HSE run on Cu2GaBTe2Se2 [C2] finished: highest phonon frequency at q = 0 for the cell used in the calculation = 551.9 1/cm, energy of mixing ΔE_mix (reference states: Cu2GaBSe4 and Cu2GaBTe4, both in space group I-4) = 23.87 meV/atom
GGA-PBEsol run on Cs2ThBr5I [I4mm], -1.6% uniaxial strain along [100] finished: atomic volume = 39.7 Å3/atom
HSE run on YScSn2 [Amm2] finished: density of states N(E) averaged over approximately EF ± 0.2 eV = 0.449 states/eV per atom, average vF = 5.581 10⁵ m/s, shear modulus (VRH average) = 34.39 GPa, modulus of elasticity (Hill average) = 89.10 GPa, Voigt-Reuss-Hill Poisson ratio ν_VRH = 0.295, speed of sound (longitudinal, polycrystalline) = 4.433 km/s
r²SCAN run on Nb3Rh [Pm-3n] finished: bulk modulus K = 215 GPa
MACE-MPA-0 (machine-learned potential) run on CsSnP [R3m] finished: bulk modulus K = 27 GPa
r²SCAN run on Ca2N2S [C2/c], uniaxially strained by +1.6% along [010] (remark: doubtful: the differences between the cells may be largely numerical noise or rounding; without LO-TO splitting) finished: highest-frequency Γ mode without LO–TO splitting = 1582 1/cm
GGA-PBEsol run on K2NaOBr [P4/mmm] (remark: doubtful) finished: harmonic mean of the directional hole effective masses = 1.256 mₑ
TM run on Nb2N [P63/mmc], fixed Mo2N cell finished: density of states N(E) averaged over approximately EF ± 0.2 eV = 0.463 states/eV per atom
rVV10 run on 1T-NbSe2 [P-3m1], +1.8% [11-20]/[0001] shear strain finished: density of states N(E) averaged over approximately EF ± 0.2 eV = 0.647 states/eV per atom, average vF = 4.279 10⁵ m/s, E(ε) − E(0) = 0.339 meV/atom, tangential stress = 0.266 GPa
GGA-PBEsol run on Ca4YScS6 [C2/m], fixed Ca4YScSe6 cell finished: density of states N(E) averaged over approximately EF ± 0.4 eV = 0.397 states/eV per atom
SevenNet-0 (machine-learned potential) run on ZrIrCu [Cmcm], at 5 GPa finished: atomic volume = 16.1 Å3/atom
PET-OMat-S (machine-learned potential) run on ZrSi2-type HfSi2, (010) biaxial strain, ε = +1.5% finished: atomic volume = 16.7 Å3/atom; vs experimental value: unstrained HfSi2 (Cmcm): volume = 16.23 Å³/atom (diffraction)